Computed values

zinc monoxide in F-43m, +4.5% strain applied along the [001] axis by PET-OMat-S (machine-learned potential) => volume 12 Å³/atom [lab value: unstrained ZnO (P63mc): volume = 11.90 Å³/atom (298 K, diffraction)]
La6Cu2SiGeSe14 in P3 by HISS+SOC => volume 26 Å³/atom